DFT results

TiCuPd (P6/mmm) by PET-OMAD-S (machine-learned potential) -> volume 14 Å³/atom
WTa2Co (R-3m) by PBEsol -> volume 16 Å³/atom
Al4SiO8 (C2/m) by r2SCAN -> volume 9 Å³/atom
CsRbSnI6 (P42/mmc) by LAK -> volume 46 Å³/atom
AlGa3O6 (R3), +1% (0001) biaxial strain by CHGNet 0.3.0 (machine-learned potential) -> volume 10 Å³/atom
ScTaPt4Ga2 (P-6m2), under an applied pressure of 3 GPa by PET-OMat-S (machine-learned potential) -> volume 17 Å³/atom
C14H22Cl2Cu2N4O2 (P-1) by r2SCAN+D3(BJ) -> volume 9 Å³/atom; vs experiment: volume = 9.98 Å³/atom (293 K, diffraction)
SiGe4 (R-3m), under an applied pressure of 1.5 GPa by r2SCAN -> volume 22 Å³/atom
C8H18N2Te4 (C2/m), at 2 GPa by HSE06+D3(BJ) -> volume 11 Å³/atom
KLiSn4Br10 (I422) by PBEsol -> volume 29 Å³/atom
Hf3SnS7Se (P3m1) by rev-vdW-DF2 -> volume 23 Å³/atom
Fe3B (I-42m) by MACE-MPA-0 (machine-learned potential) -> volume 10 Å³/atom
SrTiN2O8 (C2/c), -1.2% (100) biaxial strain by r2SCAN -> volume 11 Å³/atom
hexagonal La2O3 (P-3m1), +1% uniaxial strain along [11-20] by LAK -> volume 17 Å³/atom; vs experiment: unstrained La2O3 (Ia-3): volume = 18.62 Å³/atom (diffraction)
Y4In2O (P21/m), -2% (001) biaxial strain by r2SCAN -> volume 26 Å³/atom
SeOI2 (Pmmn) by r2SCAN+D3(BJ) -> volume 30 Å³/atom
PtNi (Pmmn) by optPBE-vdW -> volume 14 Å³/atom
CoRu3Cu4 (P4mm) by r2SCAN -> volume 12 Å³/atom
Mg3Hg3Se4Te2 (P3m1) by r2SCANh -> volume 30 Å³/atom
Fe9Ge (C2/m), +2.4% uniaxial strain along [001] by MACE-MPA-0 (machine-learned potential) -> volume 12 Å³/atom
Ta6NbWC4N4 (Fmm2), +2% [010] uniaxial strain by PBEsol -> volume 11 Å³/atom
Co2Ni3 (I4/mmm) by revTPSS -> volume 10 Å³/atom
C28H20N2O2S2 (P21/c), at 0.5 GPa by r2SCAN+D3(BJ) -> volume 9 Å³/atom; vs experiment: C28H20N2O2S2 (P21/c) at ambient pressure: volume = 10.08 Å³/atom (123 K, diffraction)
SiSe2 (C2221) by PBEsol -> volume 28 Å³/atom; vs experiment: SiSe2 (Ibam): volume = 28.25 Å³/atom (diffraction)